Compound, Symmetry, Case, Functional, Remark, Result, experiment
Ca4BiSb3Se8F4, I4mm, -, SevenNet-l3i5+D3(BJ) (machine-learned potential), -, shear sound speed (polycrystalline) 1.914 km s⁻¹; Debye characteristic temperature from elastic data 226.9 K, -
AgMo6, No. 69, "(0 1 0)-oriented surface, d_slab = 6.6 Å", EAM (force field), -, γ_surf 1.91 J/m^2, -
Ge4Pd5Pt4, No. 2, "neutral Ge vacancy defect (Vac(Ge)), 26-site supercell", DFT (r2SCAN), -, mean outward relaxation of the nearest neighbours around the defect -0.024 Å; maximum displacement of a host atom from its unrelaxed position 0.097 Å, -
AsAuSr, No. 109, "(1 1 0)-oriented surface, d_slab = 4.6 Å", hybrid DFT (HSE06), -, electron affinity χ 3.27 eV, -
CoScZr2, No. 62, "(1 0 0)-oriented surface, d_slab = 15.4 Å", hybrid DFT (HSE06), -, mean density of states in a window of roughly ±0.2 eV centred on EF 0.837 states/eV per atom, -
AsGa3Sb2, No. 25, "neutral As vacancy defect (Vac(As)), 24-site supercell", DFT (PBEsol), doubtful: a label or description may not fit the structure that was computed, calculated energy gap between occupied and unoccupied states 0.000 eV, -
Ga3LaRh, No. 107, -, hybrid DFT (HSE06), -, mean density of states in a window of roughly ±0.2 eV centred on EF 0.490 states/eV per atom, -
Al5Ni2TaTi2, No. 127, "(1 0 1)-oriented surface, d_slab = 7.1 Å", AM05, -, E_vac − EF 3.66 eV, -
MgSSe5Zn5, No. 6, -, DFT-LDA, -, calculated maximum bandgap in the neighbourhood of the Fermi energy 1.344 eV; calculated energy gap between occupied and unoccupied states 1.344 eV, -
15R-SZn, -, "(11-20)-oriented surface, d_slab = 3.8 Å", DFT (PBEsol), -, γ_surf 0.41 J/m^2, -
NO2SrTa, No. 99, "neutral Ta vacancy defect (Vac(Ta)), 30-site supercell", DFT (r2SCAN), "doubtful: the moment doesn't fit the electron count, so bands are partly filled on this k-mesh", net μ_spin per cell 4.096 μ_B; largest on-site spin moment 1.750 μ_B, -
RuSb2Sr, No. 129, "(1 0 0)-oriented surface, d_slab = 10.9 Å", DFT (PBEsol), -, mean density of states in a window of roughly ±0.2 eV centred on EF 0.872 states/eV per atom, -
Al2As2K2O, No. 2, -, hybrid DFT (HSE06), -, calculated E_gap 2.71 eV, -
C3NTi2V2, No. 166, "neutral vanadium antisite on the Ti site, 32-atom supercell, referenced to the pure elements", DFT (r2SCAN), -, formation enthalpy 1.34 eV, -
Cd6SSe4Te, No. 8, "neutral H at an interstitial site (H(i)), 36-site supercell", DFT (PBEsol), -, calculated maximum bandgap in the neighbourhood of the Fermi energy 0.321 eV; calculated energy gap between occupied and unoccupied states 0.000 eV, -
Ge3SSeSnTe2, No. 1, -, SevenNet-l3i5 (machine-learned potential), doubtful: the cell and its end members may not have kept one structure, enthalpy of mixing ΔH_mix from the Pm end members SnGe3STe3 and SnGe3SSe3 -3.503 meV/atom, -
MnS4Yb2 thiospinel, -, -, DFT (PBEsol), doubtful, mean density of states in a window of roughly ±0.4 eV centred on EF 2.271 states/eV per atom; spin polarization ratio near the Fermi energy 72.60 %, -
BaIr, P63/mmc, "(11-20) surface, 7.9 Å film", WC, doubtful, mean density of states in a window of roughly ±0.2 eV centred on EF 0.575 states/eV per atom, -
Pt5Ni, P-62m, "(10-10) surface, 12.2 Å film", hybrid DFT (HSE06), "doubtful: the cells may be in different spin or electronic states, so their differences needn't come from the stated change", E_vac − EF 5.09 eV, -
AsRh6Sb3Sr, No. 187, -, rMGGAC, -, mean density of states in a window of roughly ±0.4 eV centred on EF 0.457 states/eV per atom, -
Ge2SbS3, P-1, "Se substituting for Sb, 1 in 6", rVV10, -, mean density of states in a window of roughly ±0.4 eV centred on EF 0.194 states/eV per atom, -
MgPt6Sn, No. 123, "neutral Pt antisite on the Sn site (Pt(Sn)), 32-site supercell", HISS, -, mean density of states in a window of roughly ±0.4 eV centred on EF 0.592 states/eV per atom, -
Li2TeS3, P21/c, "(001) surface, 3.8 Å film", DFT (PBEsol), -, calculated E_gap 1.88 eV, "bulk Li2TeS3 (P21/c): band gap = 1.95 eV (powder, diffuse reflectance)"
H2S2SeTh2, -, 2D sheet, DFT (r2SCAN), -, E_vac − E_VBM 7.49 eV, -
BaAg2GeS4, I222, "(001) surface, 11.9 Å film", hybrid DFT (HSE06), -, E_vac − E_VBM 5.69 eV, -
HfFeGe, I4/mmm, "(100) surface, 7.5 Å film", DFT-LDA, doubtful: it includes the strain energy of another functional's geometry, γ_surf 2.38 J/m^2, -
AgPd4, No. 166, "(10-11)-oriented surface, d_slab = 7.1 Å", BEEF-vdW, doubtful: it includes the strain energy of another functional's geometry, γ_surf 1.39 J/m^2, -
C, No. 191, "2D sheet, 1L", N12-SX, doubtful, E_vac − EF 4.21 eV, "C (graphene, P63/mmc): work function = 4.6 eV (monolayer)"
Al3Fe4, -, "(001) surface slab, approximately 10 Å thick, {100} in cubic notation, with indium replacing the outermost aluminum", DFT (r2SCAN), -, net spin moment 1.40 μB per atom, -
SiW, No. 129, "Bi at the Si position (Bi(Si)), 1 in every 16 substituted", OFR2, doubtful: it includes the strain energy of another functional's geometry, energy of substitution 3.96 eV, -
Au4Mg3Y2, No. 164, "(10-10)-oriented surface, d_slab = 4.1 Å", r2SCAN+D3(BJ), -, E_vac − EF 3.06 eV, -
2H-CuO2Y, -, "Bi at the Cu position (Bi(Cu)), 1 in every 8 substituted", r2SCAN+D3(BJ), doubtful: it includes the strain energy of another functional's geometry, energy of substitution 1.60 eV, -